Cd2SSe (P3m1), (11-20) surface, 6.4 Å film by DFT-PBEsol → ionization potential (IP) 5.91 eV
NbWSi4 (P-1) by DFT (r2SCAN) → V/N 14.0 Å^3/atom
Al5P2As3 (Cm), (010) surface, 4.0 Å film by DFT-PBEsol → γ_surf 0.72 J/m²
MnGa, film, in (101) orientation,, t_film ≈ 9 Å, surface ∥ parent {111}_cubic by DFT-PBE → net magnetization 1.39 μB per atom
Hf3ZrSe5Te3 (Pm), iodine dopant on a selenium site (site 2 of 5), 1/10 substitution by PBE+D3(BJ) (remark: doubtful) → cell spin magnetic moment 0.378 Bohr magnetons, highest spin moment of any atom 0.067 Bohr magnetons
PbF2 (Fm-3m) by SevenNet-0 (machine-learned potential) → ΔEf -2.37 eV/atom [measured: formation enthalpy = -675.99 kJ/mol (beta, 298.15 K)]
ZrSiO4 (F-43m) by HSE06@PBE → calculated smallest direct gap 6.459 eV
SrTiO3 (P4mm), scandium dopant on a titanium site, 25% Sc doping by PBE0 (remark: doubtful) → cell spin magnetic moment 0.250 Bohr magnetons, highest spin moment of any atom 0.028 Bohr magnetons
HfZrMo4 (F-43m), tantalum dopant on a zirconium site, 1/4 substitution by DFT-PBEsol → energy of substitution 0.48 eV
Ge4TeSe3 (R3m) by optB88-vdW → bulk modulus B0 38 GPa [measured: Ge4TeSe3 (alloy, P63mc): bulk modulus = 20 GPa (synchrotron powder XRD in a diamond anvil cell)]
Si2SnGe (P31m) by PET-MAD-S 1.6 (machine-learned potential) → bulk modulus B0 68 GPa
AuCu4Al5 (Cm), (010) facet, thickness t = 6.2 Å by BLYP (remark: doubtful: it includes the strain energy of another functional's geometry) → γ_surf 0.81 J/m²
ScAlN2 (P4/mmm), (110) facet, thickness t = 4.3 Å by DFT-PBEsol → ionization potential (IP) 3.54 eV
AuHO2 (Pmn2_1), atomically thin sheet, thickness 1 layer by rVV10 → vertical height h between the lowest and highest atoms 1.204 angstrom, a-axis lattice constant 3.104 angstrom, b-axis length 4.574 angstrom
Hf2Ti3N5 (Immm), (001) surface, 7.6 Å film by DFT-PBEsol → γ_surf 3.18 J/m²
SrAg2 (Imma), Zr substituting for Sr, 1 in 8 by DFT (r2SCAN) → energy of substitution 2.20 eV
Mg4P2Se (P4/mmm) by DFT-PBE → a-axis lattice constant 5.372 angstrom, lattice parameter c 5.264 angstrom
CdZn4S5 (R3m), (11-20) facet, thickness t = 3.8 Å by DFT-PBE → EA 3.11 eV
In3As2Sb (P3m1) by DFT (r2SCAN) (remark: doubtful: it includes the strain energy of another functional's geometry) → ΔEf -0.32 eV/atom
ScLaPd2Sb4 (P4mm) by MACE-MPA-0 (machine-learned potential) → V/N 24.0 Å^3/atom
WO3 (P4/nmm), Nb substituting for W, 1 in 8 by DFT-PBE → calculated max. energy gap near EF 0.860 eV, calculated gap between the highest occupied and lowest unoccupied levels 0.000 eV [measured: undoped WO3 (phase not stated): band gap = 2.7 eV (indirect, approximate)]
GeS (R3m), (11-20) facet, thickness t = 3.8 Å by HSEsol → ionization potential (IP) 5.43 eV [measured: GeS (orthorhombic (GeS-type, Pnma)): ionisation energy = 5.7 eV (photoemission)]
epsilon-Bi2O3 by PET-MAD-S 1.6 (machine-learned potential) → V/N 17.9 Å^3/atom [measured: volume = 17.62 Å³/atom (293 K, diffraction)]
Mg3Sb2 (P-3m1), neutral magnesium vacancy (6-fold site), 30 atoms per supercell by B3LYP (remark: doubtful) → cell spin magnetic moment 0.497 Bohr magnetons, highest spin moment of any atom 0.033 Bohr magnetons
chalcopyrite MgSiAs2 (I-42d), (110) facet, thickness t = 4.2 Å by DFT (r2SCAN) → ionization potential (IP) 5.64 eV
Sn2PtSSe5 (Cm), sheet, 1 layer by DFT (LDA) (remark: doubtful) → electron effective mass m* 0.64 m_e
TiPtSe2Te2, Sb substituting for Te (next to 3 Ti) in a sheet, 1 in 8 by DFT-PBE (remark: doubtful: it includes the strain energy of another functional's geometry) → energy of substitution 0.81 eV
Zn3SiSe (P3m1), atomically thin sheet, thickness 1 layer by MACE-MPA-0 (machine-learned potential) (remark: doubtful: it includes the strain energy of another functional's geometry) → ΔEf 0.04 eV/atom
Al6As2PSb3 (Pmm2) by PET-OMat-S (machine-learned potential) → polycrystalline shear modulus in the Voigt-Reuss-Hill approximation 33.16 GPa, Young's modulus E in the Hill approximation 83.54 GPa, highest phonon frequency at q = 0 for the cell used in the calculation 396.9 cm⁻¹, mixing energy relative to Al2AsSb and Al2PSb in the Pmm2 structure 0.998 meV/atom, Hill-averaged Poisson ratio 0.260, empirical Vickers hardness estimate 5.008 GPa
CsCl-type FeAl by DFT (LDA) (remark: doubtful: it includes the strain energy of another functional's geometry) → ΔEf -0.32 eV/atom [measured: formation enthalpy = -50 kJ/mol (B2)]
Pb2STe (P3m1), (11-20) facet, thickness t = 4.3 Å by HSE06@PBE → EA 3.45 eV
In2PSb (R3m) by PET-OMat-S (machine-learned potential) → polycrystalline shear modulus in the Voigt-Reuss-Hill approximation 20.62 GPa, Young's modulus E in the Hill approximation 53.43 GPa, c11 75.37 GPa, c12 27.69 GPa, c13 24.90 GPa, c33 86.52 GPa